According to SCAN, CuAu-type NbIr (-1.5% uniaxial deformation along [100]) has a density of states within about 0.2 eV of the Fermi energy of 0.773 states/eV per atom and a mean magnitude of the group velocity on the Fermi surface of 6.399 10⁵ m/s. According to PET-OMat-S (machine-learned potential), B2 FeV ((001) plane strained biaxially by -3%) (remark: without LO-TO splitting) has an ω_max(Γ) of 213 cm⁻¹. According to HSE06, hcp Al in P63/mmc (+0.8% uniaxial strain along [0001]) (remark: without LO-TO splitting) has an ω_max(Γ) of 300 cm⁻¹. According to mBEEF, ZrTaGa4Al6 in I-42m (remark: doubtful: the cell isn't fully relaxed) has a volume per atom of 17.1 Å^3/atom. According to HSE06, CrIr3 in Pm-3m, #221 (remark: doubtful) has a volume per atom of 13.9 Å^3/atom. At the WC level, Sb3S2 in R-3m shows a density of states within about 0.2 eV of the Fermi energy of 0.615 states/eV per atom. At the MS0 level, Mg2AsCl in P4/mmm, #123 shows a volume per atom of 20.3 Å^3/atom. At the LDA level, Y3Mg in Pm-3m, #221 shows a density of states within about 0.2 eV of the Fermi energy of 1.566 states/eV per atom and a mean magnitude of the group velocity on the Fermi surface of 2.261 10⁵ m/s. At the BEEF-vdW level, BaRuCoAs2 in I-4m2, #119 shows a calculated band gap Eg of 0.00 eV. At the r2SCAN level, Sr4Te3 in R-3m, #166 (at p = 2 GPa) shows an a-axis length of 4.569 Å, a unit cell dimension c of 45.13 Å, a density of 4.476 g/cc, a mean nearest-neighbour distance of 3.271 Å, a shortest Te nearest-neighbour distance of 3.267 Å and a longest Te bond length in the first coordination shell of 3.284 Å. At the LDA level, Cu2FeSiSe4 in Fmm2, #42 shows a maximum atom-resolved spin moment of 2.866 μ_B. At the PBEsol level, Zr2CrZn3 in R-3m shows a density of states within about 0.4 eV of the Fermi energy of 0.963 states/eV per atom, a G_VRH of 57.42 GPa, a Young's modulus (Voigt–Reuss–Hill average) of 147.1 GPa, a c11 of 172.3 GPa, a c12 of 81.29 GPa and a c13 of 73.91 GPa. At the LDA level, Pb2S3 in R-3m, #166 (fixed Sn2S3 cell) (remark: without LO-TO splitting) shows an ω_max(Γ) of 257 cm⁻¹. At the HSE06 level, CdLu3N in Pm-3m, #221 shows a volume per atom of 20.8 Å^3/atom. At the optB86b-vdW level, PbWF6 in R-3, #148 shows a density of states within about 0.2 eV of the Fermi energy of 1.822 states/eV per atom. According to EAM (force field), Al3CuNi2 in Imma, #74 has a volume per atom of 16.4 Å^3/atom. According to HISS, BaInGeH in P3m1 (on the lattice of SrInGeH) has a calculated direct gap Eg,dir of 1.598 eV. According to SevenNet-0 (machine-learned potential), TiTa3C2 in P3m1, #156 has a lowest ω_opt(Γ) (< 0 if imaginary) of 50.94 cm⁻¹. According to LDA, WMoPt2 in Pmmm, #47 has an E_f of -0.26 eV atom⁻¹. According to r2SCAN, ZnSiN2 in P3m1, #156 has an effective mass of electrons of 0.26 m0. At the HSE12s level, W3VCN in Imm2, #44 ((010) plane strained biaxially by +1.5%) shows a calculated band gap Eg of 0.00 eV. At the PBEsol level, Ca2LaNbO6 in R-3, #148 shows a lowest ω_opt(Γ) (< 0 if imaginary) of 110.0 cm⁻¹, an average high-frequency dielectric constant of 4.670, a direction-averaged n(0) of 2.161 and a birefringence Δn (ne − no) of 0.014. According to rVV10, GeAsSe in Pnna (+3% biaxial strain in the (001) plane) has a calculated band gap Eg of 0.72 eV. According to CHGNet 0.3.0 (machine-learned potential), TaB in Cmcm, #63 has a volume per atom of 11.4 Å^3/atom. Experimentally, TaB (Cmcm) has a volume of 11.21 Å³/atom (diffraction). At the PET-OMat-S (machine-learned potential) level, TiIr2Cu in I4/mmm, #139 shows a lowest ω_opt(Γ) (< 0 if imaginary) of 110.8 cm⁻¹. According to r2SCAN+D4, MgCd3B8 in P6/mmm, #191 (remark: doubtful: it includes the strain energy of another functional's geometry) has an E_mix (ref. MgB2 and CdB2, both P6/mmm) of 14.79 meV/atom. At the LDA level, TiInSb in P4/nmm shows a volume per atom of 20.6 Å^3/atom. At the PBEsol level, Pr2Co3CuB4 in C222, #21 shows a total magnetic moment per atom of 0.43 Bohr magnetons per atom. At the r2SCAN+rVV10 level, CaCo3B in Pm-3m shows a total magnetic moment per atom of 0.82 Bohr magnetons per atom. According to PBEsol, LaLuCu2O2Te2 in P4mm, #99 has a lowest ω_opt(Γ) (< 0 if imaginary) of 43.84 cm⁻¹. At the PBEsol level, CsLi2TaS4 in I-42m shows an effective mass of electrons of 1.39 m0. At the PET-OMat-S (machine-learned potential) level, TcPd2PtO6 in Cmmm, #65 shows a G_VRH of 31.08 GPa, a Young's modulus (Voigt–Reuss–Hill average) of 88.60 GPa, an isotropic Poisson ratio (VRH) of 0.425, a vL (polycrystal) of 5.245 km s⁻¹, a transverse wave speed cT in a polycrystalline solid of 1.892 km s⁻¹ and a ΘD (elastic) of 283.4 K.